r2SCAN gives tetragonal V5Se4 [I4/m, tetragonal] (no spin) a volume of 17.0 Å^3/atom.
r2SCAN, against HSE06's band edges gives S at an interstitial site (S_i) in monoclinic Mo2Zn3O9 [P21/m, monoclinic] a defect donor level below the conduction band edge of 2.94 eV, an acceptor level position above Ev of 2.93 eV and a depth of the deepest CTL from the closest band edge of 1.56 eV.
r2SCAN gives the (0001) surface of Lu3C2Sb [P63/mmc] (remark: on the Lu side of (0001), next to Lu) an activation barrier Ea for dissociative adsorption of H2(g) calculated with the r2SCAN functional of 0.115 eV, a DFT-r2SCAN energy of side-by-side H2 dissociation products of -1.54 eV and a DFT-r2SCAN transition-state energy for bond cleavage in H2 of 0.11 eV.
r2SCAN+rVV10 gives tetragonal CaBaTe4 [I422, tetragonal] a volume of 35.1 Å^3/atom.
RPBE predicts that the (010) facet of orthorhombic Al2NiSr [Cmcm, orthorhombic] has a DFT-RPBE CO adsorption energy of -1.26 eV.
r2SCAN predicts that N at an interstitial site (N_i) in orthorhombic Ir2Fe [Immm, orthorhombic] has a N binding energy (one added atom) of -1.89 eV, a ΔV on adding one N atom of 9.4 Å³ and a total magnetic moment of the cell with one extra N atom relative to the pristine cell of 0.98 Bohr magnetons.
vdW-DF-cx predicts that Ba2Ni2Ga [R-3m] has a volume of 28.3 Å^3/atom.
r2SCAN+rVV10 predicts that hexagonal MoTa3S8 [P63/mmc, hexagonal] has a mass density of 6.50 g/cm^3, an energy above the convex hull of competing phases of 8 meV per atom and a cohesion energy of 5.79 eV per atom.
r2SCAN predicts that rhombohedral AlGePo [R-3m, rhombohedral] has a formation energy per atom of -0.20 eV per atom.
HSE06 predicts that triclinic Ga4PdMg3Ag8F28 [P1, triclinic] has a computed bandgap energy of 3.73 eV.
r2SCAN+rVV10 predicts that kesterite SnZnCuAgSe4 has a mass density of 5.73 g/cm^3, an energy above the convex hull of competing phases of 20 meV per atom and a cohesion energy of 3.32 eV per atom.
r2SCAN gives orthorhombic Ni3Np2Si5 [Ibam, orthorhombic] a mass density of 8.63 g/cm^3, an energy above the convex hull of competing phases of -22 meV per atom, a cohesion energy of 5.33 eV per atom and a Fermi-level density of states of 0.28 per eV per atom.
HSE06 predicts that Ag3AuIr4(SO4)8 [C2/m] has a formation energy per atom of -1.02 eV per atom.
r2SCAN gives monoclinic CaAs2P [C2/m, monoclinic] a formation energy per atom of -0.69 eV per atom.
r2SCAN+rVV10 predicts that stannite Cu2HgGeS4 [I-42m] has a formation energy per atom of -0.38 eV per atom.
PBEsol ΔSCF, scaled to measurement predicts that monoclinic Ba5Si8O21 [C2/c, monoclinic] has an estimated E_abs (Ce³⁺, lowest 4f→5d) of 3.96 eV.